Calculated properties

compound	symmetry	system	observed	method	result
orthorhombic MnCoSi	Pnma	(100) surface, 11.4 Å film	-	DFT (PBE)	E_vac − EF 4.08 eV
ferroelectric orthorhombic zirconium oxide	-	-	volume = 11.28 Å³/atom (diffraction)	DFT (PBE)	volume per atom 11.6 Å³ per atom
cubic KRb₃Cd₄Cl₁₂	Im3̄m, no. 229	-	-	RPBE	computed Eg 1.93 eV
Pt₂Se₃S	-	freestanding sheet	-	DFT (PBE)	enthalpy of formation -0.40 eV per atom